When Mg2BePAs (space group P3m1) is calculated with PBEsol+D3, the theoretical lowest direct band-gap energy E_dir is 2.082 eV.
When potassium cadmium fluoride (KCdF3) (space group #221) (lattice parameters set to KZnF3 values) is calculated with WC, the Poisson's ratio (Voigt–Reuss–Hill average) is 0.428.
When GaAlPAs (space group #156) is calculated with PBEsol, the hole eff. mass (directional harmonic avg.) is 0.206 m_e.
We ran non-SCC DFTB+LJ (tight binding) on boron nitride (BN) (space group #194) (+3.6% biaxial (0001) strain at constant perpendicular cell length) (remark: doubtful) and found that its hole eff. mass (directional harmonic avg.) is 1.123 m_e.
We ran PBE on NbRu2Ti (space group #225) and found that its volumetric mass density is 9.299 g cm⁻³, its mean NN distance is 2.709 Å, its lattice parameter along the a axis is 6.257 Å and its ⟨d_NN⟩ (Ti site, 8-fold coordination) is 2.709 Å.
When velikite (Cu2HgSnS4) is calculated with PBE, the formation enthalpy is -0.30 eV per atom.
Experiment gives unstrained RbBa4Sb3O (I4/mcm) a = 8.937 Å (X-ray diffraction). When RbBa4Sb3O (space group #140) (ε_biax = +2% in the (001) plane) is calculated with PBE, the lattice parameter along the a axis is 9.235 Å, the c is 16.46 Å, the volumetric mass density is 4.807 g cm⁻³, the mean NN distance is 2.905 Å, the minimum distance from O to its nearest neighbors is 2.544 Å and the maximum first-shell bond length around oxygen is 2.544 Å.
We ran PBEsol0 on GeSiO4 (space group P2) (on the lattice of TiSiO4) and found that its theoretical E_gap is 5.85 eV.
We ran PBEsol on an isolated sheet of W3S4Se2 (in-plane ε_xx = ε_yy = +3%) and found that its mean NN distance is 2.444 Å, its thickness t measured between outermost atomic centres is 3.235 Å, its minimum distance from S to its nearest neighbors is 2.408 Å and its maximum first-shell bond length around sulfur is 2.429 Å.
When GeSi5 (space group #44) (at 2 GPa) is calculated with PBEsol (remark: without LO-TO splitting), the highest phonon wavenumber at q = 0 (without LO–TO splitting) is 511 1/cm.
We ran PBE on LaSc2AlN4 (space group #10) and found that its ⟨d_NN⟩ (La site, 6-fold coordination) is 2.469 Å.
When NaScTe2 (space group #140) is calculated with PBEsol (remark: without LO-TO splitting), the highest phonon wavenumber at q = 0 (without LO–TO splitting) is 259 1/cm.